compound; space group; system; theory; remark; result; lab value
C6H16B2Cl4N2; P-1; -; sX-LDA; -; calculated minimum direct energy gap 6.955 eV; -
C6H10INO2; P-1; under 2 GPa pressure; r2SCAN+rVV10; -; calculated minimum direct energy gap 3.967 eV; -
double perovskite Cs2NaYbCl6; -; +2.4% equibiaxial strain in (001); HSE; 4f levels left out; "calculated minimum direct energy gap 6.629 eV; average in-plane stress (tensile positive) 0.819 GPa"; -
carbon diselenide (CSe2); P42/mnm; -; MS2; -; calculated minimum direct energy gap 2.626 eV; -
ordered AlP0.5As0.5; Pmn21; -; HSE; -; "calculated minimum direct energy gap 2.329 eV; harmonic average of the effective mass of holes over crystal directions 0.386 m0"; -
thortveitite-type scandium pyrosilicate; -; under 3 GPa pressure; r2SCAN0; -; calculated minimum direct energy gap 7.872 eV; -
C14H16Sb2S6; P-1; under 4 GPa pressure; HSEsol; -; calculated minimum direct energy gap 0.992 eV; -
Cs2LiIrO6; Fm-3m; -; HSE; -; calculated minimum direct energy gap 1.412 eV; -
Y3GaSe4S2; P1; -; AK13; -; calculated minimum direct energy gap 2.605 eV; -
Ba2SrI6; P-62m; +1.6% strain along [11-20], no Poisson relaxation; GGA-PBEsol; -; calculated minimum direct energy gap 2.647 eV; -
ordered CdSe0.5Te0.5; P3m1; -; AM05; -; calculated minimum direct energy gap 0.162 eV; -
akimotoite (MgSiO3); R-3; -4.5% uniaxial strain along [1-100]; HSE; -; "calculated minimum direct energy gap 8.343 eV; harmonic average of the effective mass of holes over crystal directions 1.330 m0; energy relative to the unstrained structure 23.73 meV/atom; uniaxial stress (tension positive) -19.25 GPa"; unstrained MgSiO3 (enstatite, Pbca): band gap = 8.8 eV (300 K, normal-incidence specular reflectance)
ytterbium dibromide (YbBr2); P-3m1; -; HSE06+D3; "doubtful: two programs disagree under rVV10; 4f levels left out"; "calculated minimum direct energy gap 5.787 eV; harmonic average of the effective mass of holes over crystal directions 1.125 m0"; -
LiNbO3-type lithium metatantalate; -; -; RS-DDH; -; calculated minimum direct energy gap 5.551 eV; smallest direct gap = 4.9 eV (298 K)
PbGaBO4; Pnma; -; evGW0@PBEsol; -; calculated minimum direct energy gap 4.815 eV; -
C4H5N3O2; P1; uniaxial strain ε = +1.5% along [100]; HSE06+D3; -; "calculated minimum direct energy gap 3.364 eV; harmonic average of the effective mass of holes over crystal directions 1.574 m0"; -
Zn2Mg2SSe3; P3m1; -; SCAN0; -; calculated minimum direct energy gap 3.767 eV; -
CsRb3P2Br10; Pmm2; under 0.5 GPa pressure; GGA-PBEsol; -; calculated minimum direct energy gap 2.414 eV; -
Sr3In3Ge2TaO14; P321; -; r2SCAN-L; -; calculated minimum direct energy gap 3.116 eV; -
diarsenic triselenide (As2Se3); C2/m; -; PBE0; -; calculated minimum direct energy gap 1.621 eV; As2Se3 (phase not stated): smallest direct gap = 2.2 eV (single crystal, optical absorption and photoconduction)
Ba2Bi2O5; P21/c; under 1.5 GPa pressure; GGA-PBEsol; -; calculated minimum direct energy gap 1.942 eV; -
zinc tin trioxide (ZnSnO3); R32; in the ZnPbO3 lattice; HSE; -; calculated minimum direct energy gap 2.783 eV; unstrained ZnSnO3 (R-3): optical gap = 3.7 eV (at an unstated temperature, by optical absorption)
trifluoroarsine (AsF3); Ama2; -; evGW@r2SCAN; -; "calculated minimum direct energy gap 10.57 eV; median optical transition energy E_med 15.00 eV"; -
LaGaN2; P3121; uniaxial strain ε = -1.2% along [0001]; GGA-PBEsol; -; calculated minimum direct energy gap 2.835 eV; -